Calculated properties

r²SCAN+D4 run on rhombohedral SrCaS2O8 [No. 148] finished: hole mass (harmonic mean over directions) = 2.795 m_e
DD-RSH-CAM run on monoclinic In4SnO8 [No. 12], [001] axis strained uniaxially by -0.8% finished: calculated band gap = 4.08 eV
HSE06 hybrid DFT run on tetragonal SrMn2As2 [No. 139], under 0.5 GPa pressure finished: net moment = 0.00 μB per atom
LDA+U run on monoclinic AuCu3O2 [No. 3] finished: hole mass (harmonic mean over directions) = 0.395 m_e
DFT (PBEsol) run on tetragonal NaMgBN2 [No. 119] finished: elastic constant C13 = 53.42 GPa, elastic constant C33 = 109.9 GPa, elastic constant C44 = 7.45 GPa, Poisson's ratio (Hill average) = 0.404
r2SCAN meta-GGA run on indium antimonide-IV [No. 63], [100] axis strained uniaxially by -1.2% (remark: doubtful: it relaxed to a cell whose proportions differ from the given one's by over 8%; without LO-TO splitting) finished: top optical phonon = 157 cm⁻¹ [expt.: unstrained InSb (zincblende, F-43m): highest zone-centre phonon 179.6 cm⁻¹ (300 K, polarized micro-Raman)]
r2SCAN meta-GGA run on cubic YRhTe [No. 216], lattice fixed to that of ScRhTe finished: mean distance to the nearest neighbour = 2.720 Å, mean distance from the Y site to its 4 nearest neighbours = 2.720 Å
DFT (PBEsol) run on monoclinic WHf2O6 [No. 5] finished: energy of formation = -2.53 eV per atom
HSE06+D3 run on Ca2Al2Se5 [P-3m1], +1% biaxial strain in the (0001) plane (remark: without LO-TO splitting) finished: top optical phonon = 473 cm⁻¹
r2SCAN meta-GGA run on tetragonal Ti4CuZn [No. 123] finished: density of states within about 0.4 eV of the Fermi level = 0.794 states/eV per atom, highest zone-centre vibration of the computed cell = 294.1 cm⁻¹
DFT (PBEsol) run on rhombohedral cesium hexabromotungstate(V) [No. 166], +1.5% biaxial strain parallel to (0001) finished: volume = 33.9 Å³ per atom
DFT (PBEsol) run on Sc3GaO [P63/mmc] finished: lowest optical phonon at the zone centre (negative if imaginary) = 79.77 cm⁻¹